Simulation summary

RuMo<sub>4</sub> (space group I4/mmm), pressurized to 3 GPa by LDA (VWN) → N(E) within ~0.2 eV of E<sub>F</sub> 0.875 states/eV per atom
In<sub>3</sub>NSb<sub>2</sub> (space group I-4m2) by LAK → N(E) within ~0.2 eV of E<sub>F</sub> 0.220 states/eV per atom
MgAlCH (space group P4/mmm) by DFT-PBEsol → formation energy from the elements 0.10 eV per atom
ordered PtGe<sub>0.25</sub>Si<sub>0.75</sub> (space group Pmc2<sub>1</sub>), +1% [010] uniaxial strain by DFT (r2SCAN) (remark: doubtful: the average over energy may be far from the value at the Fermi level itself, and can even change the other way) → N(E) within ~0.4 eV of E<sub>F</sub> 0.240 states/eV per atom
Y2STe2 (space group P-6m2) by MACE-MPA-0 (machine-learned potential) → incompressibility 45 GPa
CSi2O6 (space group C2) by SevenNet-l3i5 (machine-learned potential) → cell volume per atom 10.8 Å3/atom
CoAl2 (space group I4/mmm) by DFT (LDA) → min. optical phonon freq. at Γ (imag. as negative) 237.1 cm-1
β-Co, FM spin arrangement by DFT-PBEsol → cell volume per atom 10.4 Å3/atom; vs experiment: Co (Fm-3m): volume 11.13 Å³/atom (diffraction)
baddeleyite-type TaNO, -3.6% [001] uniaxial strain by DFT (r2SCAN) → energy relative to the unstrained structure 18.72 meV/atom, tension-positive uniaxial stress -14.72 GPa
rock-salt ScAs (space group Fm-3m) by DFT-PBE → formation energy from the elements -1.38 eV per atom; vs experiment: formation enthalpy -272.7 kJ/mol (NaCl type, 298 K)
K3SbTe4 (space group I-43m) by SCAN → electron effective mass m* 0.42 m0
InGaAlN3 (space group P3m1), +2.4% uniaxial strain along [0001] by PET-MAD-S 1.6 (machine-learned potential) → energy relative to the unstrained structure 6.624 meV/atom, tension-positive uniaxial stress 7.239 GPa
CdZnSc<sub>4</sub>O<sub>8</sub> (space group F-43m) by DFT-PBEsol → hole effective mass (harmonic mean over directions) 0.910 m0, isotropic shear modulus μ (Hill approximation) 64.22 GPa, aggregate Young's modulus Y (VRH) 169.5 GPa, elastic tensor component C<sub>11</sub> 218.9 GPa, elastic tensor component C<sub>12</sub> 125.4 GPa
ordered W<sub>0.5</sub>Mo<sub>0.5</sub>O<sub>3</sub> (space group P4cc) by DFT (r2SCAN) → a-axis lattice constant 5.198 Å, unit cell dimension c 8.034 Å, theoretical density 5.750 g cm⁻³, mean distance to the closest neighbouring atom 1.812 Å
ordered Hf<sub>0.25</sub>Ti<sub>0.75</sub>Si (space group Pmmm), +3% biaxial strain parallel to (001) by DFT (r2SCAN) → cell volume per atom 15.7 Å3/atom
ScZnAlO<sub>4</sub> (space group R3m), -2.4% biaxial strain parallel to (0001) by DFT-PBEsol → a-axis lattice constant 3.137 Å, unit cell dimension c 25.74 Å, theoretical density 4.572 g cm⁻³, mean distance to the closest neighbouring atom 1.913 Å, minimum first-shell distance around Zn 1.940 Å, d<sub>max</sub> from Zn to its first coordination shell 1.954 Å
HfTiMo<sub>2</sub>S<sub>8</sub> (space group C2/m) by DFT-PBE → cell volume per atom 19.5 Å3/atom
Ba<sub>2</sub>BiNbO<sub>6</sub> (space group P4/mmm) by DFT-PBEsol → N(E) within ~0.2 eV of E<sub>F</sub> 0.125 states/eV per atom
Zn2SSe (space group F-43m) by WC (remark: doubtful: it includes the strain energy of another functional's geometry) → relative energy E<sub>rel</sub> (reference: R3m ordering) 0.012 meV/atom
VBC (space group P-6m2) by RPBE → N(E) within ~0.2 eV of E<sub>F</sub> 0.623 states/eV per atom, average Fermi velocity 4.499 10⁵ m/s
Au<sub>2</sub>HgSiTe<sub>4</sub> (space group I-42m) by HSEsol → calculated E<sub>g</sub> 0.00 eV
SbP, nanosheet by DFT (LDA) → IP 4.31 eV
ReMnAl<sub>2</sub>Sn<sub>2</sub> (space group P-4m2) by rSCAN → N(E) within ~0.2 eV of E<sub>F</sub> 0.278 states/eV per atom, degree of spin polarisation around E<sub>F</sub> -33.26 %, largest atomic spin magnetic moment 3.168 μ_B
MgGeN<sub>2</sub> (space group R3m) by PET-MAD-S 1.6 (machine-learned potential) → elastic tensor component C<sub>44</sub> 65.64 GPa, ν (Hill average) 0.250, polycrystalline longitudinal sound velocity 7.527 km s⁻¹, transverse acoustic velocity v<sub>T</sub> in polycrystalline form 4.347 km s⁻¹, Debye temperature (elastic) 628.7 K